C28H30O2S2 (P-1): calculated and measured properties

Volume
- experiment: 9.95 Å³/atom (293 K, diffraction)
- calculated, rVV10: 9.194 Å³/atom
- calculated, PET-MAD-S 1.6+D3(BJ) (machine-learned potential): 9.45 Å³/atom
- calculated, HSE06+D3: 9.495 Å³/atom
- calculated, r2SCAN+rVV10: 9.18 Å³/atom
- calculated, r2SCAN+D3(BJ): 9.249 Å³/atom
- calculated, PET-OMat-S+D3(BJ) (machine-learned potential): 9.198 Å³/atom